compound	symmetry	case	method	remark	result	observed
FeCoPd4Cu10	C2/m	-	PET-OMat-S (machine-learned potential)	without LO-TO splitting	ω_max(Γ) 267 cm-1	-
Ti2MnRh2CoAl2	P-4m2	-	N12	-	formation energy from the elements -0.8 eV/atom	-
MgPb4S3Se2	I4mm	applied [100]–[001] shear of +3%	DFT (PBEsol)	-	total energy per atom referenced to zero strain 0.781 meV per atom; τ_shear 0.324 GPa	-
Mn3CoFe6Ni6	I4mm	+3% uniaxial strain along [001]	DFT (r2SCAN)	-	total magnetic moment per atom 2.1 Bohr magnetons per atom	-
HgMgS2	Pmc21	-	DFT (LDA)	doubtful: it includes the strain energy of another functional's geometry	formation energy from the elements -0.9 eV/atom	-
Pb4Zn3Se7	R3m	at 4 GPa	DFT (PBEsol)	-	density of states within about 0.4 eV of the Fermi energy 0.116 states/eV per atom	-
C3H6N8O6	P-1	pressure: 1 GPa	HSE06+D3(BJ)	doubtful	hole effective mass (harmonic mean over directions) 4.635 m_e	-
PtCu	Pmma	-	EAM (force field)	-	GH 35.34 GPa; aggregate Young's modulus Y (VRH) 99.26 GPa; Hill-averaged Poisson ratio 0.404; longitudinal wave velocity of the polycrystalline aggregate 3.607 km s⁻¹; polycrystalline transverse sound velocity 1.447 km s⁻¹; θD from the mean sound velocity 209.0 K	PtCu (R-3m): Debye temperature 314 K (from the low-temperature heat capacity, on a sample with 50.44 at.% Pt)
Cu5Ni6Ir	Immm	-	SevenNet-l3i5 (machine-learned potential)	-	GH 60.70 GPa; aggregate Young's modulus Y (VRH) 163.3 GPa; Hill-averaged Poisson ratio 0.345; longitudinal wave velocity of the polycrystalline aggregate 4.972 km s⁻¹; polycrystalline transverse sound velocity 2.419 km s⁻¹; θD from the mean sound velocity 358.5 K	-
Co3V	Pm-3m	under biaxial strain of +1% in the (111) plane	SOGGA	-	volume 10 Å3/atom	unstrained Co3V (P6/mmm): volume 11.21 Å³/atom (diffraction)
BiPbRb	P63mc	-	r2SCAN+D3(BJ)	-	calculated Eg (direct) 0.488 eV	-
CsMnFeCl6	P312	-	HSE12s	not the ground state	total magnetic moment per atom 1.1 Bohr magnetons per atom	-
Cr10WRe	P-1	under biaxial strain of +1% in the (001) plane	DFT (PBEsol)	-	volume 12 Å3/atom	-
MnIr3	I4/mmm	spins up-up-down	HISS	-	calculated E_gap 0.0 eV	-
barium molybdate(VI) (BaMoO4)	I41/a	pressure: 16 GPa	hybrid DFT (HSE06)	-	calculated E_gap 5.6 eV	BaMoO4 (scheelite, I41/a) at ambient pressure: optical gap 4.3 eV (powder, solid-state synthesis at 900 C, crystallite size 154 nm, UV-Vis absorption)
Mo2WCo5Ni4	Pmm2	at 4 GPa	SevenNet-0 (machine-learned potential)	-	volume 12 Å3/atom	-